DFT results

With DFT (r2SCAN), we obtain for the (110) surface of Heusler VMn2Al (Fm-3m) (4.1 Å film) (remark: doubtful: it includes the strain energy of another functional's geometry) a surface energy of 2.1 J/m².
With DFT-PBEsol, we obtain for a Ga-for-Si substitution (GaSi) (site 2 of 2) in coesite (silica) (1-in-8 replacement) a net spin moment of the cell of 1 μB and a largest spin moment on one atom of 0.202 μB.
Calculations on Ta2Ag3W3 (R-3m) with DFT (r2SCAN) yield a density of states within about 0.4 eV of the Fermi level of 0.997 states/eV per atom.
With rev-vdW-DF2, we obtain for a freestanding sheet of CrNbSe4 (Pmn21) (1-layer) a formation energy of -0.6 eV per atom.
With DFT-PBEsol, we obtain for an In-for-Cd substitution (InCd) (7-fold site) in α-cadmium orthotellurate (16.7% In-doped) a lattice constant a of 5.556 Å, a lattice constant b of 5.664 Å, a lattice constant c of 9.873 Å, a mean distance from the doped site to its 7 nearest neighbours of 2.350 Å and a change in volume per atom of 1.747 %.
With MACE-MPA-0 (machine-learned potential), we obtain for the (1 1 0) facet of ordered Mg0.5Zn0.5O (P4/mmm) (d_slab = 6.4 Å) a surface energy of 0.7 J/m².
Calculations on a freestanding sheet of Bi2Sb2S3Te3 (Cm) (2L) with DFT (LDA) yield a calculated smallest direct gap of 0.418 eV.
With DFT-PBEsol, we obtain for the (0 1 0) facet of lead sulfite (PbSO3) (P21/m) (d_slab = 8.0 Å) a surface energy of 0.4 J/m².
Calculations on a (110) film of CdS (about 10 Å thick, with Te for the outermost S) with DFT-PBE yield an electron affinity of 4.0 eV.
With DFT-PBEsol, we obtain for RuCuAl2 (P4/mmm) a density of states within about 0.4 eV of the Fermi level of 0.301 states/eV per atom.
Calculations on the (1 1 0) facet of AlCu (P4/mmm) (d_slab = 7.9 Å) with DFT-PBEsol yield a density of states within about 0.2 eV of the Fermi level of 0.468 states/eV per atom.
With DFT-PBEsol, we obtain for a neutral O vacancy defect (VO) (next to 1 Ga and 2 Ge) in Ga2Al2GeO8 (C2/m) (26-atom supercell) a mean outward shift of the defect site's first shell of neighbours of -0.107 Å and a largest shift of a host atom of 0.317 Å.
Calculations on a neutral N vacancy defect (VN) in chalcopyrite magnesium silicon nitride (32-atom supercell) with PBE0 (remark: doubtful: the moment doesn't fit the electron count, so bands are partly filled on this k-mesh) yield a calculated widest gap near the Fermi level of 2.098 eV, a calculated gap between filled and empty levels of 0.000 eV, a net spin moment of the cell of 0.750 μB and a largest spin moment on one atom of 0.101 μB. As measured, undoped MgSiN2 (Pna21) has a band gap of 5.6 eV (X-ray emission and absorption).
With LDA+U, we obtain for the (1 1 0) facet of ordered Hf0.5Ti0.5O2 (Pmc21) (d_slab = 7.1 Å) an electron affinity of 3.9 eV.
Calculations on the (11-20) facet of hexagonal diamond silicon (P63/mmc) (H-capped slab of thickness 9.5 Å) with DFT-PBE yield an electron affinity of 3.4 eV.
Calculations on the (11-20) facet of CaGa2Sb2 (R-3m) (d_slab = 6.5 Å) with DFT-PBE yield a mean distance to the nearest neighbour of 2.703 Å, a distance between the film's outermost nuclei of 4.645 Å and a shortest distance between two atoms of 2.519 Å.
With DFT-PBEsol, we obtain for the (11-20) surface of NiSi2 (P-3m1) (7.1 Å film) (remark: doubtful) a density of states within about 0.2 eV of the Fermi level of 0.326 states/eV per atom.
With DFT (r2SCAN), we obtain for an O-for-F substitution (OF) in ordered Sr0.25Ca0.75F2 (Pm-3m) (6.25% O-doped) a net spin moment of the cell of 1 μB and a largest spin moment on one atom of 0.728 μB.
With hybrid DFT (HSE06), we obtain for a sheet of WS2 (P63/mmc) (1 layer) an electron affinity of 3.6 eV. As measured, WS2 (R3m) has an electron affinity of 3.62 eV (film, 1 layer, inverse photoemission with UPS).
Calculations on a Ga-for-Sn substitution (GaSn) (site 1 of 2) in SnGeSiN4 (Pm) (1-in-4 replacement) with hybrid DFT (HSE06) yield a calculated widest gap near the Fermi level of 2.259 eV and a calculated gap between filled and empty levels of 0.000 eV.
Calculations on Hf3ZnCo2Ga3 (P-6) with PET-OMat-S (machine-learned potential) (remark: doubtful: the cell and its end members may not have kept one structure) yield an energy of mixing from HfCoGa and HfZnGa in the P-62m structure of -36.84 meV/atom.
Calculations on a neutral Sn-on-S antisite (SnS) (next to 2 Hf and 1 Sn) in a sheet of Hf2SnS6 (27-atom supercell) with WC (remark: doubtful: the k-points may have missed a band edge, or a crossing of bands) yield an electron affinity of 5.4 eV.
Calculations on a sheet of W3S4Se2 (Cm) (2 layers) with HSE06@PBE (remark: doubtful) yield an electron affinity of 4.1 eV.
With PET-OMat-S (machine-learned potential), we obtain for ordered Hf1.5Ti0.5N (Amm2) a formation energy of -1.3 eV per atom.